DFT results

- AuPd6Fe2 (Fmmm), no spin: DFT-PBEsol volume 14 Å3/atom
- SnCdCu2STe3 (Cm): MACE-MPA-0 (machine-learned potential) B_0 44 GPa
- AlNiCoSi2 (Pm): DFT-PBEsol volume 12 Å3/atom
- Sn6Ru5Mn (C2/m): hybrid DFT (HSE06) E_form -0.2 eV/atom
- Ti4NiAg (P4/mmm), +2% biaxial strain in the (110) plane: OFR2 density of states within about 0.2 eV of the Fermi energy 0.743 states/eV per atom
- Ni5Al7 (Pmm2): DFT-PBEsol mass density 5.189 g/cc, avg. NN distance r_NN 2.435 Å, length of lattice vector a 2.804 Å, unit-cell parameter b 7.845 Å, c-axis length 7.018 Å, average distance from the Al site to its 12 nearest neighbors 2.684 Å
- GdGaO3 (Pm-3m): MACE-MPA-0 (machine-learned potential) lowest ω_opt(Γ) (< 0 if imaginary) -115.9 cm⁻¹
- Be2Mg5S4Se3 (R3m): hybrid DFT (HSE06) calculated band-gap energy 3.7 eV
- HfAg2S2Se (C2/m), +2% uniaxial strain along [010]: DFT (r2SCAN) volume 23 Å3/atom
- SnOsTaLi (F-43m): PET-OMAD-S (machine-learned potential) B_0 179 GPa
- BiOsSr2O6 (R-3), on the lattice of Ba2OsBiO6: TASK largest on-site spin moment 2.362 μ_B
- MoCa2SeO8 (I-4), +1.8% shear strain between [110] and [001]: LMBJ calculated smallest valence-to-conduction band gap at the same k-point 4.778 eV
- CrRuTlO6 (P-31m): TM net spin moment 0.2 μB per atom
- Mg2Lu2O5 (P63/mmc): RS-DDH absorption edge at α = 10 μm⁻¹ 6.570 eV, reflectance R at λ = 589 nm 7.683 %, n(589 nm) 1.767, extinction coefficient k at 589 nm 0.000, n(193 nm) 2.123, extinction coefficient k at 193 nm 0.108
- Mo2Au2O7 (P-1): PBE0-1/3 volume 16 Å3/atom
- nickel(II) fluoride (Pa-3), on the lattice of PdF2: BEEF-vdW largest on-site spin moment 1.726 μ_B [measured: unstrained NiF2 (rutile, P42/mnm): ordered moment = 2 μB (for Ni)]
- Hf2Pb3S7 (I4/mmm): hybrid DFT (HSE06) calculated band-gap energy 1.4 eV
- Bi3Se4 (R-3m), -3% biaxial strain in the (0001) plane: GFN1-xTB (tight binding) (remark: doubtful: it relaxed to a cell whose proportions differ from the given one's by over 8%) volume 25 Å3/atom [measured: unstrained Bi3Se4 (R-3m): volume = 29.67 Å³/atom (diffraction)]
- CaO4 (P2/m): r²SCAN+rVV10 volume 12 Å3/atom
- AuCuS (Cmcm): DFT-PBEsol volume 18 Å3/atom
- OsLaRa2O6 (Fm-3m), +3% biaxial strain in the (001) plane, other dimensions held: DFT-PBEsol net spin moment 0.3 μB per atom
- CdCa2O2I2 (C2/m): HLE17 absorption edge at α = 10 μm⁻¹ 4.360 eV, reflectance R at λ = 589 nm 11.78 %, n(589 nm) 2.045, extinction coefficient k at 589 nm 0.000, n(193 nm) 2.457, extinction coefficient k at 193 nm 1.518
- CrCuSrS3 (Cmcm), spins parallel: DFT-PBEsol net spin moment 0.5 μB per atom
- Cd3Mg2S2Te3 (R3m): MACE-MPA-0 (machine-learned potential) (remark: without LO-TO splitting) highest phonon wavenumber at q = 0 (without LO–TO splitting) 274 cm⁻¹